Simulation summary

* Bi2Te2Se, freestanding sheet, -2% in-plane biaxial strain: HSE06@PBE conduction band minimum below the vacuum level 3.94 eV
* PdNiGeSi [P4mm]: PET-OMat-S (machine-learned potential) mean atomic volume 13.9 Å³ per atom
* ordered Ge0.5Si0.5O2 [P21], [100] axis strained by +1.5%, remaining dimensions unchanged: DFT-r2SCAN average distance from each atom to its closest neighbor 1.632 angstrom, shortest bond length from Ge to its first coordination sphere 1.719 angstrom, longest Ge–X distance (X = first-shell neighbor) 1.738 angstrom
* AuAgHg2 [Pmm2]: vdW-DF-cx electronic density of states at the Fermi level N(EF) 0.334 states/eV per atom
* Ag2S [Cmcm]: PBE+D3 (remark: doubtful: it relaxed to a cell whose proportions differ from the given one's by over 8%) mean atomic volume 19.0 Å³ per atom [measured: Ag2S (P21/c): volume 18.90 Å³/atom (diffraction)]
* TiWO5 [Amm2]: DFT-PBE mean atomic volume 13.3 Å³ per atom
* W4Ag3 [Fmm2], -1.5% [001] uniaxial strain: EAM (force field) strain energy 2.881 meV/atom, uniaxial stress σ (positive in tension) -3.656 GPa
* Fe3Co2Cu7 [P-4m2]: MACE-MPA-0 (machine-learned potential) mean atomic volume 11.9 Å³ per atom
* Li3SbO4 (lithium orthoantimonate) [I4/mmm]: SevenNet-0 (machine-learned potential) mean atomic volume 9.6 Å³ per atom [measured: Li3SbO4 (P2/c): volume 9.49 Å³/atom (293 K, diffraction)]
* ZrTi3N4 [Pm-3m], +2% uniaxial strain along [001]: LDA (VWN) near-Fermi-level density of states (DOS, window half-width ≈ 0.2 eV) 0.422 states/eV per atom
* Hf4Ti2C3N3 [Pm], applied [001]–[010] shear of +6.75%: DFT-PBE average distance from each atom to its closest neighbor 2.171 angstrom, shortest bond length from C to its first coordination sphere 2.109 angstrom, longest C–X distance (X = first-shell neighbor) 2.344 angstrom
* H (hydrogen) [I4/mmm], +2.4% [001] uniaxial strain: GW (G₀W₀@LDA) computed minimum direct energy gap 15.21 eV [measured: unstrained H2 (solid, P63/mmc): optical gap 11.1 eV (solid hydrogen, absorption edge, approximate)]